At the r²SCAN+rVV10 level, Ge3TeSe2 (Cmc21) shows a compression modulus of 30 GPa. At the DFT-r2SCAN level, BKN2Na2 (I4/mmm) shows a compression modulus of 48 GPa. According to r²SCAN+rVV10, Na5O10P3 (C2/c) has a compression modulus of 47 GPa. According to DFT-r2SCAN, Ti4CN (Imma) has a compression modulus of 159 GPa. According to DFT-r2SCAN, BPSi2 (Pca21) has a compression modulus of 122 GPa. According to r²SCAN+rVV10, YIn(PO4)2 (I-4m2) has a compression modulus of 159 GPa. At the DFT-r2SCAN level, La3O7Os (Cmcm) shows a compression modulus of 128 GPa. According to DFT-r2SCAN, Y4N3 (R-3m) has a compression modulus of 114 GPa. At the DFT-r2SCAN level, CaLaPd4Si4 (P4/mmm) shows a compression modulus of 121 GPa. According to DFT-r2SCAN, Sb2Zr (I4/mcm) has a compression modulus of 92 GPa. According to r²SCAN+D4, HfTe3 (P21/m) has a compression modulus of 30 GPa. Experimentally, HfTe3 (P21/m) has a bulk modulus of 45.3 GPa (295 K, high-pressure synchrotron powder diffraction). According to r²SCAN+rVV10, CuGe2P3 (Cc) has a compression modulus of 93 GPa. As measured, CuGe2P3 (E1, F-43m) has a bulk modulus of 86.7 GPa. According to r²SCAN+U, Li4Mn3V3Sb2O16 (P1) has a compression modulus of 139 GPa. According to r²SCAN+rVV10, Ni3Ti-type HfPd3 has a compression modulus of 205 GPa. According to DFT-r2SCAN, Ba7Mo4O19 (C2/m) has a compression modulus of 84 GPa. According to DFT-r2SCAN, Hf5N3Tl2 (R-3m) has a compression modulus of 170 GPa. According to DFT-r2SCAN, InSY2 (P63/mmc) has a compression modulus of 72 GPa. At the DFT-r2SCAN level, BBaGa2Ru2 (P4/mmm) shows a compression modulus of 90 GPa. At the DFT-r2SCAN level, CuMg4Ni (P6222) shows a compression modulus of 66 GPa. At the r²SCAN+rVV10 level, stannite CuInS4Zn2 (I-42m) shows a compression modulus of 79 GPa. According to r²SCAN+rVV10, CaZr(BO3)2 (R-3) has a compression modulus of 127 GPa. At the DFT-r2SCAN level, LiMn3O6 (Cm) shows a compression modulus of 138 GPa. According to r²SCAN+rVV10, Bi2K3Tl3 (Cmcm) has a compression modulus of 18 GPa. At the r²SCAN+D3 level, Ta2Te3 (C2/m) shows a compression modulus of 44 GPa.